Benchmark for V4O9 (Pnma)

Density
- calculated, r2SCAN: 3.85 g/cm³
- calculated, r2SCAN+U: 3.82 g/cm³
- measured: 3.77 g/cm³ (orthorhombic, X-ray density)

Volume
- calculated, HISS: 11.71 Å³/atom
- calculated, PBEsol: 11.19 Å³/atom
- calculated, MACE-MPA-0 (machine-learned potential): 12.3 Å³/atom
- calculated, r2SCAN: 11.55 Å³/atom
- calculated, r2SCAN+U: 11.62 Å³/atom
- measured: 11.76 Å³/atom (diffraction)